compound & symmetry & case & method & remark & result & experimental value \\
\hline
Al$_2$LuScSe$_6$ & P2$_1$/c & - & HSE06 & - & theoretical smallest direct gap 1.573 eV & - \\
AsBi$_5$Se$_3$Te$_3$ & P3m1 & - & PBE+D3(BJ) & - & formation energy -0.2 eV per atom & - \\
Si$_4$TaTi$_3$ & Pmmm & - & WC & - & density of states within about 0.2 eV of the Fermi level 0.578 states/eV per atom & - \\
Hg$_6$SSe$_4$Te & P3m1 & on the lattice of Cd6SSe4Te & PBE & doubtful & elastic constant C44 10.50 GPa; Poisson's ratio (Hill average) 0.394; longitudinal speed of sound in a polycrystal 2.839 km/s; transverse speed of sound in a polycrystal 1.188 km/s; elastic Debye temperature 128.5 K & - \\
GeS$_2$Se$_6$Sn$_3$ & P-3m1 & +1.6% biaxial strain in the (0001) plane & PET-OMat-S+D3(BJ) (machine-learned potential) & - & volume 24 Å³ per atom & - \\
AsIn$_3$NP & Cm & - & TPSS & - & density of states within about 0.4 eV of the Fermi level 0.140 states/eV per atom & - \\
O$_4$TaY & P-4m2 & - & AM05 & - & theoretical smallest direct gap 2.782 eV & O4TaY (C2/c): band gap = 5.0 eV (transmittance) \\
CdI2-type HfS$_2$ & - & +1% uniaxial strain along [1-100] & MACE-MPA-0+D3(BJ) (machine-learned potential) & - & volume 22 Å³ per atom & - \\
TaZn$_2$ & Fd-3m & +0.5% uniaxial strain along [111] & PET-OMat-S (machine-learned potential) & - & energy relative to the unstrained cell 0.260 meV/atom; uniaxial stress, positive in tension 1.082 GPa & - \\
Br$_2$Ca$_6$ClSb$_3$ & P31m & on the lattice of Ca6As3Br2Cl & r²SCAN & - & mean distance to the nearest neighbour 2.844 Å; mean distance from the Sb site to its 6 nearest neighbours 2.986 Å & - \\
MgTiO3 & C2/c & on the lattice of MgGeO3 & LDA+U & - & theoretical band gap 3.7 eV & unstrained MgTiO3 (geikielite, R-3): band gap = 3.7 eV \\
BiF3 & Pnma & - & SevenNet-0+D3(BJ) (machine-learned potential) & - & formation energy -2.5 eV per atom & formation enthalpy = -899.6 kJ/mol (solution calorimetry) \\
Ge2Sb2Se2Te3 & Cm & +3% biaxial strain in the (001) plane & LDA & - & volume 30 Å³ per atom & - \\
rhombohedral Cr$_2$Se$_3$ & - & +1.2% biaxial strain in the (0001) plane & PBE & - & net magnetic moment 1.2 μB per atom & - \\
BiInS$_3$ & - & two-dimensional (2D) nanosheet & PBE+D3(BJ) & doubtful & ionization potential 6.2 eV & - \\
Pt3Te2 & - & sheet, +2% biaxial strain in its plane & revPBE & doubtful & density of states within about 0.2 eV of the Fermi level 0.353 states/eV per atom & - \\